DFT results

Within DFT-PBE, titanium(II) sulfide (TiS) (R3̄m, #166) (at the lattice parameters of MnS) is found to have a N(E) within ~0.4 eV of E_F of 1.089 states/eV per atom.
Experiment gives Ta (Im-3m) at ambient pressure a plasma energy of 6.2 eV. Within DFT-PBEsol, Ta (Im-3m) (at 10 GPa) is found to have a N(E) within ~0.2 eV of E_F of 1.286 states/eV per atom, an avg. Fermi velocity v_F of 6.257 10⁵ m/s, a direction-averaged ω_p of 9.261 eV and a ρ_0λ averaged over transport directions of 4.057 10⁻¹⁶ Ω m².
Within revTPSS, WAs (I4₁md, #109) is found to have a N(E) within ~0.2 eV of E_F of 0.614 states/eV per atom and an avg. Fermi velocity v_F of 4.179 10⁵ m/s.
Within PET-OMat-S (machine-learned potential), CeOTe (P3m1, #156) (+1.6% equibiaxial strain in (112̄0), other strain components zero) is found to have a strain energy E_s of 2.424 meV atom⁻¹ and an average in-plane normal stress (+ tensile, − compressive) of 0.854 GPa.
Within PET-MAD-S 1.6+D3(BJ) (machine-learned potential), ordered In₀.₅Sc₀.₅N (R3m, #160) is found to have a bulk modulus B_0 of 138 GPa.
In experiments on unstrained InPS4 (I-4), the volume is 23.87 Å³/atom (diffraction). InPS4 (I-4) (-0.75% biaxial strain in the (100) plane) was studied in MACE-MPA-0 (machine-learned potential), where its volume equals 25.2 Å³ per atom.
Within MACE-MPA-0 (machine-learned potential), ordered Ge₀.₅Si₀.₅O₂ (C222₁, #20) ((010) plane strained biaxially by -0.5%) is found to have a lowest ω_opt(Γ) (< 0 if imaginary) of 50.51 1/cm.
Within GW (G₀W₀@PBE), BaPbZr₂O₆ (Cmmm, #65) is found to have a calculated band gap of 4.05 eV.
When unstrained W0.50Ta0.50Se2 (alloy, CdCl2 type, R-3m) is measured, the density is 8.999 g/cm³ (powder, X-ray density). TaWSe₄ (P6̄m2, #187) (uniaxial [112̄0] strain of +1.5%) was studied in PBE+D3(BJ), where its a equals 3.363 Å, its c-axis lattice parameter equals 12.48 Å, its calculated density equals 9.158 g cm⁻³, its mean nearest-neighbour (NN) spacing equals 2.560 Å, its minimum first-shell distance around Ta equals 2.577 Å and its longest center-to-vertex distance in the Ta coordination polyhedron equals 2.588 Å.
Within DFT (r2SCAN), Zn3S2Se (R3) is found to have a direction-averaged hole mass m_h (harmonic mean) of 0.425 m_e.
HgZn3S2Te2 (P3m1) (-1.5% biaxial strain in the (0001) plane) was studied in DFT-PBEsol, where its a equals 4.032 Å, its c-axis lattice parameter equals 13.87 Å, its calculated density equals 6.088 g cm⁻³, its mean nearest-neighbour (NN) spacing equals 2.444 Å, its minimum first-shell distance around Hg equals 2.488 Å and its longest center-to-vertex distance in the Hg coordination polyhedron equals 2.747 Å.
LiBiMoO6 (Imma) was studied in PET-MAD-S 1.6+D3(BJ) (machine-learned potential), where its bulk modulus B_0 equals 94 GPa.